Fe3Al2Si4 (Cmcm): theory against experiment

Volume
- expt.: 12.81 Å³/atom (293 K, diffraction)
- calculated, optB88-vdW: 12.56 Å³/atom
- calculated, DFT-LDA: 11.88 Å³/atom
- calculated, r²SCAN: 12.18 Å³/atom
- calculated, HSE: 12 Å³/atom
- calculated, OFR2: 12.18 Å³/atom
- calculated, revPBE+D3: 11.9 Å³/atom
- calculated, r2SCANh: 12.01 Å³/atom
- calculated, PBE0: 12.12 Å³/atom
- calculated, HSEsol: 11.79 Å³/atom
- calculated, vdW-DF3-opt2: 12.36 Å³/atom
- calculated, GGA-PBE: 12.5 Å³/atom
- calculated, BEEF-vdW: 12.48 Å³/atom
- calculated, vdW-DF-cx: 12.29 Å³/atom
- calculated, GGA-PBEsol: 12.17 Å³/atom